Computed values

Ti1 W2 (Cmme) was studied in BLYP, where its density of states within about 0.2 eV of the Fermi level equals 1.142 states/eV per atom. Ac4N2Se3 (C2/m) was studied in r2SCAN, where its bulk modulus equals 37 GPa. Within PBE0-1/3, Mn1 Te1 (Cmc2$_1$) (+1.6% uniaxial strain along [100]) is found to have a highest zone-centre vibration of the computed cell of 190.3 cm⁻¹, a largest spin moment on one atom of 4.676 μB, an energy relative to the unstrained cell of 0.943 meV/atom and a uniaxial stress, positive in tension of 0.580 GPa. Experiment gives unstrained Mn1 Te1 (NiAs type, P63/mmc) an ordered moment of 5 μB (for Mn). Within HSE06, monoclinic Ga$_2$S$_3$ (Cc) (-1.5% uniaxial strain along [010]) is found to have a lowest optical phonon at the zone centre (negative if imaginary) of 72.49 cm⁻¹. HgSe (P3221) (-2.25% uniaxial strain along [1-100]) was studied in SevenNet-l3i5 (machine-learned potential) (remark: without LO-TO splitting), where its top optical phonon equals 216 cm⁻¹. As measured, unstrained HgSe (F-43m) has a highest zone-centre phonon of 133 cm⁻¹ (90 K, Raman scattering). Within vdW-DF2, C3 Mo1 Ta1 W1 (R3) is found to have a volume of 11.5 Å³ per atom. Within LDA, As1 O4 Sb1 (I4$_1$/a) (remark: doubtful: the cell is unstable against strain in DFT) is found to have an elastic constant C44 of 38.11 GPa, a Poisson's ratio (Hill average) of 0.383, a longitudinal speed of sound in a polycrystal of 5.704 km/s, a transverse speed of sound in a polycrystal of 2.488 km/s and an elastic Debye temperature of 365.8 K. Within PBEsol+D3, Rb3KSe2 (P-4m2) is found to have an energy of formation of -1.23 eV per atom. orthorhombic MoB (+1.6% biaxial strain in the (001) plane) was studied in MACE-MPA-0 (machine-learned potential) (remark: without LO-TO splitting), where its top optical phonon equals 679 cm⁻¹. Si (C2/m) was studied in r2SCAN, where its calculated band gap equals 0.42 eV. Measurements on Si (diamond-type) find a band gap of 1.1 eV (indirect). Within PBEsol, Y2Sc2Si2N (I4/mmm) is found to have an elastic constant C33 of 198.2 GPa, an elastic constant C44 of 48.49 GPa, a Poisson's ratio (Hill average) of 0.229, a longitudinal speed of sound in a polycrystal of 6.820 km/s, a transverse speed of sound in a polycrystal of 4.042 km/s and an elastic Debye temperature of 498.0 K. Within HSE06, Hg1 Mo1 O4 (C2/c) is found to have a calculated band gap of 3.81 eV. InAl3P2Sb2 (Cm) was studied in HSE06 (remark: without LO-TO splitting), where its top optical phonon equals 430 cm⁻¹. Within r2SCAN+rVV10+SOC, ordered NbMoSe$_{2.5}$Te$_{1.5}$ (P3m1) is found to have a net moment of 0.14 μB per atom. ordered AgGaS$_{1.5}$Te$_{0.5}$ (C2) (+1.5% biaxial strain in the (010) plane, other dimensions held) was studied in HSE06, where its mean distance to the nearest neighbour equals 2.424 Å, its shortest distance from Ag to its first shell of neighbours equals 2.591 Å and its longest distance from Ag to its first shell of neighbours equals 2.794 Å. ordered In$_{0.5}$Al$_{0.25}$Ga$_{0.25}$As$_{0.5}$Sb$_{0.5}$ (Pm) was studied in SG4, where its lowest optical phonon at the zone centre (negative if imaginary) equals 37.73 cm⁻¹.